DFT results

As measured, TmIn3 (Pm-3m) has a volume of 23.53 Å³/atom (diffraction). When L12 TmIn3 is calculated with vdW-DF2, the volume is 27.6 Å³ per atom.

Experimentally, Fe1 Ge3 K2 Se8 (P21) has a volume of 28.22 Å³/atom (153 K, diffraction). We ran revPBE on Fe1 Ge3 K2 Se8 (P2_1, no. 4) (remark: it relaxed far from the starting structure) and found that its volume is 34.3 Å³ per atom.

Measurements on NaBrO3 (P213) find a volume of 15.09 Å³/atom (diffraction). We ran RPBE on sodium bromate (P2_13, no. 198) and found that its volume is 17.6 Å³ per atom.

As measured, FeCr2S4 (Fd-3m) has a volume of 17.85 Å³/atom (diffraction). When spinel iron thiochromite is calculated with HSE06, the volume is 18.1 Å³ per atom.

Experiment gives BaSm2CuO5 (Pnma) a volume of 14.42 Å³/atom (diffraction). We ran PBE+D3 on green phase BaSm2CuO5 and found that its volume is 14.4 Å³ per atom.

Experimentally, Ag1 Te1 (Pnma) has a volume of 25.74 Å³/atom (diffraction). When Ag1 Te1 (Pnma, no. 62) is calculated with revTPSS (remark: it relaxed far from the starting structure), the volume is 24.5 Å³ per atom.

When ZnSnSb2 (I-42d) is calculated with revPBE, the volume is 33.6 Å³ per atom.

We ran LDA on Fe1 Ge1 H6 O6 (P1, no. 1) and found that its volume is 7.0 Å³ per atom.